r²SCAN+rVV10 predicts that europium-151 Mössbauer spectra of EuBr$_3$·6H$_2$O (P2/c) has a Eu Mössbauer shift δ (w.r.t. EuF$_3$) of 0.7 mm/s.
r2SCAN gives Cu$_3$Ag (P2$_1$/m) a ΔH$_f$ of 0.09 eV per atom.
r2SCAN predicts that CaAg$_6$O$_8$ (Fm$\bar{3}$m) has a wavelength of the dip in R(λ) of 540 nm and a reflectance at the dip of 19 %.
r²SCAN+U predicts that MgNiCoF$_6$ (P$\bar{3}$1c) has an average spin moment m$_s$ per Ni site including the moments it induces of 2 Bohr magnetons and an average spin moment m$_s$ per Co site including the moments it induces of 3 Bohr magnetons.
r2SCAN gives V$_3$Fe$_4$Ga (R$\bar{3}$m) an average QTAIM atomic volume of V of 10.4 Å3, an average QTAIM atomic volume of Fe of 13.8 Å3 and an average QTAIM atomic volume of Ga of 14.1 Å3.
r²SCAN+U predicts that ZrVSi$_2$O$_7$ (C2) has a minimum Si–O interatomic distance of 1.60 Å, a minimum Zr–O interatomic distance of 2.09 Å and a minimum V–O interatomic distance of 2.13 Å.
r²SCAN+rVV10 gives Ba$_5$Sb$_2$OS (P4/mmm) a mean atomic volume of 36.1 Å³ per atom.
r2SCAN predicts that Ca$_6$Ni$_2$In (Immm) has a resistivity–mean free path product along the worst axis of 47.3 ×10⁻¹⁶ Ω m² and a transport spin polarization P$_t$ of -27 %.
r²SCAN+U predicts that YbFeTeO$_6$ (P$\bar{3}$1c) has an absolute difference between majority- and minority-spin VBM energies of 0.61 eV and an opposite-spin conduction band edge above the CBM of 1.90 eV.
r2SCAN predicts that Sr2CuAu (P21/m) has an absorption cross section per particle volume (C$_{abs}$/V) for a small sphere immersed in water, 400 to 700 nm of 34 μm²/μm³ and an absorption cross section per particle volume (C$_{abs}$/V) for a small sphere immersed in water, 700 to 1350 nm of 8.7 μm²/μm³.
r²SCAN shifted to the HSE06 gap gives Li8CuN3 (C2/m) an index of refraction at 589 nm for light polarized 33° from the c-axis of 2.43, a refractive index n along [010] at λ = 589 nm of 2.50 and a refractive index for 589 nm light polarised at an angle of 42° to the a-axis of 3.07.
r²SCAN+rVV10 predicts that Pb2Zr3S8 (C2/m) has a pressure coefficient of the band gap dE_g/dP of -52.8 meV/GPa, a calculated change in band gap per unit volumetric strain of 3.00 eV, a calculated volume deformation potential of the minimum direct band gap of 3.70 eV and a bulk modulus B of 56.7 GPa.
Measurements on RbBiS2 (R-3m) find a band gap of 1.36 eV (300 K, thermal gap). HSE06 gives RbBiS$_2$ (R$\bar{3}$m) a calculated E$_g$ (direct) of 2.45 eV, a calculated band gap in the presence of spin-orbit coupling of 1.49 eV and a calculated lowest direct energy gap with spin–orbit effects of 1.88 eV.
r2SCAN predicts that NiRh2B (Pnma) has an electron occupation of the 3d subshell per nickel atom of 8.7, a centre of gravity of the occupied Ni 3d states with respect to the Fermi energy of -2.25 eV, an electron occupation of the 4d subshell per rhodium atom of 8.2, a centre of gravity of the occupied Rh 4d states with respect to the Fermi energy of -3.13 eV, an electron occupation of the 2p subshell per boron atom of 2.4 and a centre of gravity of the occupied B 2p states with respect to the Fermi energy of -4.79 eV.
r2SCAN gives Y$_7$C$_2$Sb$_3$ (Cmmm) an electron occupation of the 4d subshell per yttrium atom of 2.1, an electron occupation of the 2p subshell per carbon atom of 3.3, a centre of gravity of the occupied C 2p states with respect to the Fermi energy of -2.66 eV, an electron occupation of the 5s subshell per antimony atom of 1.5, a centre of gravity of the occupied Sb 5s states with respect to the Fermi energy of -9.98 eV and an electron occupation of the 5p subshell per antimony atom of 3.8.
r2SCAN gives Rb$_3$CuSi$_4$ (Pmmn) a minimum Cu–Si interatomic distance of 2.38 Å and a minimum Rb–Cu interatomic distance of 3.45 Å.